Crystal	Space group	lab value	Functional	Static dielectric constant
hexagonal BaBr₂	P6̄2m	-	r2SCAN+rVV10	10.2
PaCuCl₆	R3̄	-	DFT-PBEsol	9.7
TlBa₂NaPo₄	I4̄2m	-	r2SCAN+rVV10	18.7
Nb₂O₅	P2	Nb2O5 (amorphous): static permittivity 41.4 (ac value)	DFT-HSE06	33.0
Sr₄Sb₂O	I4mm	-	DFT-r2SCAN	27.9
TaCu₃Te₂Se₂	Cmm2	-	DFT-r2SCAN	7.8
ScCl₃	Immm	-	DFT-r2SCAN	11.3
Ba4Sb2O	I4mm	-	DFT-r2SCAN	22.9
Sc₂C₃N₆	P6₃/mcm	-	DFT-r2SCAN	10.8
NbO₂Cl	Ama2	-	r2SCAN+rVV10	14.7
FeSeS	P213	-	DFT-r2SCAN	20.5
KBiC₂O₆	C2/c	-	DFT-r2SCAN	14.2
ScCuTe₂	P3m1	-	DFT-r2SCAN	22.8
AgTlTe	Pnma	-	DFT-r2SCAN	41.4
TiNa₂O₃	C2/m	-	DFT-HSE06	40.6
BiRbS₂	R3̄m	-	r2SCAN+rVV10	41.9
CoLiO₂	P3̄m1	-	r2SCAN+U	12.9
Y₂AsO₄N₃	C2	-	r2SCAN+rVV10	12.2
alpha-V₂Zn₂O₇	-	static permittivity 9.67 (polycrystal, microwave dielectric measurement)	DFT-r2SCAN	9.4
HgLi₂SBr₂	Cmc2₁	-	r2SCAN+rVV10	7.1
TaCu₂KS₄	P2	-	r2SCAN+rVV10	6.3
KGe₅As₅P₂	Pmc2₁	-	r2SCAN+rVV10	9.1
Sr2GaTaO6	I4/m	Sr(Ga0.5Ta0.5)O3 (alloy, cubic): static permittivity 26.9	DFT-r2SCAN	26.4
NbLi₃O₄	Pmn2₁	NbLi3O4 (I-43m): static permittivity 15.8 (ceramic, at microwave frequency, sintered at 930 C for 2 h)	DFT-r2SCAN	6.5